Computed values

orthorhombic GaAlSrS$_2$Se$_2$ (Ama2, no. 40) was studied in PBEsol+D3(BJ) (remark: doubtful: it includes the strain energy of another functional's geometry), where its energy of mixing ΔE$_{mix}$ (reference states: SrGa$_2$S$_2$Se$_2$ and SrAl$_2$S$_2$Se$_2$, both in space group Cccm) equals 0.884 meV per atom.

tetragonal Zn$_3$BeTe$_4$ (P-4m2, no. 115) (-1.2% biaxial strain in the (100) plane) was studied in r2SCAN, where its c equals 11.91 angstrom, its density equals 5.582 g/cc, its average nearest-neighbor distance ⟨d$_{NN}$⟩ equals 2.566 angstrom, its shortest Te–neighbor distance in the first coordination shell equals 2.480 angstrom, its maximum distance from Te to its first-shell neighbors equals 2.629 angstrom and its strain along the (100) plane normal equals 0.808 %.

delafossite CuAlO2 (R-3m) (+2% biaxial strain in the (10-10) plane) was studied in PBEsol, where its softest optical mode frequency at q = 0 (negative if unstable) equals 153.4 1/cm, its mean clamped-ion dielectric constant equals 5.665 and its direction-averaged n(0) equals 2.380. Experiment gives unstrained CuAlO2 (R-3m) an electronic permittivity of 3.6 (single crystal, along c, refractive index from interference fringes).

trigonal SnInAuPd$_2$ (P3m1, no. 156) was studied in MACE-MPA-0 (machine-learned potential) (remark: without LO-TO splitting), where its highest-frequency Γ mode without LO–TO splitting equals 177 1/cm.